r2SCAN+rVV10 predicts that rhombohedral Mg<sub>3</sub>S<sub>8</sub> (space group R-3, rhombohedral) has a magnetic moment of 0.00 μB per atom. r2SCAN gives TiCoRu2Al2 (space group P-3m1) a density of 7.68 g/cm³, an energy above competing phases of 12 meV/atom, a cohesive energy of 5.59 eV/atom and a states at Fermi level of 0.36 per eV per atom. DD-RSH-CAM with spin-orbit coupling predicts that MgZnSi2P4 (space group I-4) has a calculated band gap of 2.19 eV. r2SCAN gives the (100) surface plane of monoclinic Ir<sub>3</sub>O<sub>6</sub>(O<sub>2</sub>) (space group P2<sub>1</sub>/c, monoclinic) (remark: on (100), next to O) an energy of H2O's fragments side by side in r2SCAN of -0.81 eV. r2SCAN gives trigonal Co<sub>2</sub>Pt<sub>7</sub> (space group P-31m, trigonal) a shear modulus of 94 GPa and a Young's modulus of 251 GPa. r2SCAN predicts that tetragonal AgAlSnSe<sub>4</sub> (space group I-4, tetragonal) has a magnetic moment of 0.00 μB per atom. r2SCAN+U+rVV10 predicts that the (100) surface plane of orthorhombic Na<sub>2</sub>Li<sub>3</sub>Fe<sub>5</sub>O<sub>10</sub> (space group Pna2<sub>1</sub>, orthorhombic) has an ionization energy of 5.04 eV. r2SCAN predicts that rhombohedral Li<sub>9</sub>Ta<sub>11</sub>N<sub>16</sub> (space group R-3m, rhombohedral) has a density of 10.89 g/cm³, an energy above competing phases of 79 meV/atom, a cohesive energy of 6.12 eV/atom and a states at Fermi level of 0.15 per eV per atom. r2SCAN+rVV10 predicts that monoclinic LaGaTe<sub>2</sub> (space group P2<sub>1</sub>/m, monoclinic) has a shear modulus of 33 GPa and a Young's modulus of 81 GPa. r2SCAN+U, at the ground state's structure gives La2Al4O9 (space group Pbam) an estimated depth of Ce³⁺'s 5d level below the conduction band of 0.72 eV. r2SCAN predicts that the (011) surface plane of monoclinic Ru<sub>2</sub>Ir<sub>2</sub>Si<sub>3</sub>P (space group P2<sub>1</sub>/c, monoclinic) has a work function of 5.11 eV. r2SCAN+rVV10 gives monoclinic RhPdAuIn₂ (space group No. 10) a bulk modulus of 156 GPa. r2SCAN+rVV10 gives the (101) surface plane of tetragonal NaCu<sub>2</sub>AsS<sub>4</sub> (space group I-42m, tetragonal) an ionization energy of 4.56 eV. HSE06 gives rhombohedral Ba<sub>3</sub>SrTe<sub>2</sub>Se<sub>2</sub> (space group R-3m, rhombohedral) a calculated least direct gap of 2.86 eV and a calculated band gap with spin-orbit coupling of 2.06 eV. r2SCAN+rVV10 predicts that trigonal Li<sub>4</sub>Sr<sub>2</sub>SbTe<sub>2</sub>Br (space group P3m1, trigonal) has a shear modulus of 14 GPa and a Young's modulus of 36 GPa. r2SCAN+rVV10 gives hexagonal BeTe (space group P6<sub>3</sub>mc, hexagonal) a density-of-states mass of the electrons of 1.73 mₑ, a density-of-states mass of the holes of 1.00 mₑ, an electrons' least distance to the next band, among the states near their edge of 0.06 eV, an electron mass in the lightest direction of 0.31 mₑ, an electron mass in the heaviest direction of 0.92 mₑ and a distance from the electrons' edge to the other spin's of 0.00 eV. r2SCAN gives the (02-21) surface plane of rhombohedral Zr<sub>2</sub>W<sub>3</sub>Os (space group R-3m, rhombohedral) a surface energy of 3.00 J/m². r2SCAN predicts that monoclinic FeCo<sub>4</sub>Al (space group C2/m, monoclinic) has a shear modulus of 102 GPa and a Young's modulus of 258 GPa. r2SCAN predicts that the (001) surface plane of monoclinic RhPd<sub>6</sub>Ag<sub>7</sub>Zn<sub>6</sub> (space group Cm, monoclinic) (slab: large) has an adsorption energy of OH by r2SCAN of -0.37 eV, an adsorption energy of OOH by r2SCAN of 3.20 eV and an adsorption energy of OH less that of OOH by r2SCAN of -3.56 eV. r2SCAN+U gives La3WO7 (space group P21/m) a volume of 14.9 Å³ per atom. rev-vdW-DF2 gives trigonal Ta<sub>2</sub>CTe<sub>2</sub> (space group P-3c1, trigonal) a formation energy of -0.49 eV per atom. an estimate of Ce³⁺'s light (PBEsol ΔSCF and a learned potential's force constants, scaled to measurement) predicts that Cs2NaGdH6 (space group Fm-3m) has an estimated energy of Ce³⁺'s 5d-4f emission of 2.16 eV. r2SCAN gives rhombohedral Ni<sub>5</sub>Pt<sub>3</sub>O<sub>12</sub> (space group R3c, rhombohedral) a bulk modulus of 222 GPa. r2SCAN+rVV10 gives tetragonal ZnI<sub>2</sub> (space group I4<sub>1</sub>/acd, tetragonal) a volume of 36.4 Å³ per atom. r2SCAN predicts that orthorhombic ordered Mg<sub>0.25</sub>Cd<sub>0.75</sub>O (space group Pmn2<sub>1</sub>, orthorhombic) has a magnetic moment of 0.00 μB per atom. r2SCAN, against HSE06's band edges gives interstitial H in B4As3P (space group I-42m) a defect's donor level, below the conduction-band bottom of 1.04 eV, a defect's acceptor level, above the valence-band top of 1.02 eV, a defect's deepest level, from the nearer band edge of 0.81 eV and a formation energy of interstitial H⁺ at the valence-band top of 2.38 eV. HSE06 predicts that monoclinic TlGaTe<sub>2</sub> (space group C2, monoclinic) has a calculated least direct gap of 1.53 eV, a density of 6.27 g/cm³ and an energy above competing phases of 8 meV/atom. r2SCAN predicts that Ta3AsS3 (space group P63/m) has a density of 8.50 g/cm³, a cohesive energy of 6.08 eV/atom and a states at Fermi level of 0.367 per eV per atom. In experiments on Al4C3 (R-3m), the band gap is 3.0 eV (approximate value). GW (G0W0@r2SCAN) gives rhombohedral Al4C3 (space group R-3m) a calculated band gap of 2.40 eV. r2SCAN predicts that LuPt5Si (space group P4/mmm) has a volume of 16.1 Å³ per atom. r2SCAN+rVV10 predicts that tetragonal HgAl<sub>2</sub>GeAs<sub>4</sub> (space group I-42m, tetragonal) has a formation energy of -0.29 eV per atom. r2SCAN gives triclinic AlGeO<sub>2</sub>(AsO<sub>4</sub>) (space group P1, triclinic) a shear modulus of 28 GPa and a Young's modulus of 66 GPa.